Calculations on Ag2Cu in I4/mmm with r²SCAN yield a volumetric mass density of 10.06 g/cm^3, a mean NN distance of 2.700 Å, a lattice constant a of 2.820 Å, a lattice parameter c of 11.59 Å and an average nearest-neighbor distance at the 12-coordinate Ag site of 2.819 Å.

With GGA-PBEsol, we obtain for Li$_{3}$TaTe$_{4}$ in No. 215 (remark: without LO-TO splitting) a top zone-centre optical mode of 365 cm-1.

Calculations on PtNiCuAl$_{3}$ in No. 99 with HSE06 yield a lowest optical-branch frequency at the BZ center (negative for an imaginary mode) of 91.32 cm-1.

With HSE06, we obtain for Gd$_{2}$B in No. 166 a magnetization M of 5.39 μB/atom.

With MACE-MPA-0 (machine-learned potential), we obtain for Sr$_{2}$AgAl in No. 38 (remark: without LO-TO splitting) a top zone-centre optical mode of 223 cm-1.

Calculations on Sc$_{2}$NiZnSi$_{2}$ in No. 25 with r²SCAN yield a density of states N(E) averaged over approximately E$_{F}$ ± 0.2 eV of 0.481 states/eV per atom, an orientationally averaged unscreened plasma frequency of 4.613 eV and a (ρλ)_avg over directions of 12.43 10⁻¹⁶ Ω m².

Calculations on AgCu2Al in I4/mmm with WC yield a formation energy from the elements of -0.11 eV/atom.

With rigid-ion Morse (force field), we obtain for BaCaSn$_{2}$O$_{6}$ in No. 44 a lowest optical-branch frequency at the BZ center (negative for an imaginary mode) of -54.18 cm-1.

With optB88-vdW, we obtain for MoTiSiGe3 in C2 (-2.25% biaxial strain in the (010) plane, other dimensions held) a computed energy gap of 0.00 eV.

With PET-MAD-S 1.6+D3(BJ) (machine-learned potential), we obtain for HgGaBr4 in P-1 a lowest optical-branch frequency at the BZ center (negative for an imaginary mode) of 25.62 cm-1.

Measurements on WSe2 (P63/mmc) find a thermal conductivity of 40 W/(m K) (in the basal plane, 295 K, time-domain thermoreflectance). Measurements on WSe2 (phase not stated) find a thermal conductivity of 0.05 W/(m K) (along c, record low value, not typical of bulk crystal). Calculations on 3R-WSe2 in R3m with r²SCAN+rVV10 yield a lowest optical-branch frequency at the BZ center (negative for an imaginary mode) of 176.4 cm-1, a κ$_{l}$,avg (300 K) of 38.34 W/m-K, a κ$_{lat}$ ⊥ c at room temperature of 56.45 W/m-K and an average lattice thermal conductivity of the isotopically pure crystal at room temperature of 41.03 W/m-K.

Calculations on ScBiAs$_{2}$O$_{8}$ in No. 30 with r²SCAN yield a directionally averaged hole effective mass (harmonic mean) of 0.916 m_0, a highest Γ-point phonon frequency of the simulation cell of 846.0 cm-1 and an energy of mixing ΔE$_{mix}$ (reference states: BiAsO$_{4}$ and ScAsO$_{4}$, both in space group Pbcn) of 26.28 meV atom⁻¹.

With SevenNet-l3i5 (machine-learned potential), we obtain for Sr2SnO3F2 in P4/nmm a bulk modulus K of 83 GPa.

Calculations on CsRbHOCl in No. 1 (+1.5% equibiaxial strain in (001), other strain components zero) with r²SCAN (remark: without LO-TO splitting) yield a top zone-centre optical mode of 3782 cm-1.

With HSE06, we obtain for LaScAs in No. 129 a computed energy gap of 0.00 eV.

Calculations on AgInGeTe4 in I-4 with r²SCAN yield a formation energy from the elements of -0.23 eV/atom.

Experimentally, unstrained BP (F-43m) has a band gap of 2.0 eV (300 K). Calculations on wurtzite BP in P63mc (-1.2% uniaxial strain along [0001]) with HSE06 yield a computed energy gap of 1.84 eV.

With rev-vdW-DF2, we obtain for Nb$_{7}$Pt in No. 123 a lowest optical-branch frequency at the BZ center (negative for an imaginary mode) of 104.6 cm-1.

With HSE06, we obtain for TiW2N3 in P63mc (remark: doubtful: it includes the strain energy of another functional's geometry) a formation energy from the elements of -0.46 eV/atom.

With HSE06, we obtain for NaCaCO$_{3}$F in No. 187 a volumetric mass density of 2.488 g/cm^3, a mean NN distance of 1.738 Å, a lattice constant a of 5.034 Å, a lattice parameter c of 4.321 Å and an average nearest-neighbor distance at the 9-coordinate Na site of 2.769 Å.

Calculations on LuSbI$_{6}$ in No. 5 ((001)-plane biaxial strain: -1%) with HSE06+D3(BJ) yield a computed energy gap of 2.90 eV.

With optB88-vdW, we obtain for CuZnBi in No. 216 a lowest optical-branch frequency at the BZ center (negative for an imaginary mode) of 87.77 cm-1.

With r²SCAN, we obtain for InAl$_{2}$P$_{2}$Sb in No. 119 a lattice constant a of 4.130 Å, a lattice parameter c of 17.58 Å, a volumetric mass density of 3.905 g/cm^3, a mean NN distance of 2.477 Å, a minimum distance from In to its nearest neighbors of 2.561 Å and a distance from In to its farthest first-shell neighbor of 2.561 Å.

Calculations on CsRbH$_{2}$Se$_{2}$ in No. 6 with r²SCAN yield a lowest optical-branch frequency at the BZ center (negative for an imaginary mode) of 24.35 cm-1, a mean high-frequency relative permittivity of 2.848 and a zero-frequency electronic refractive index (directional average) of 1.688.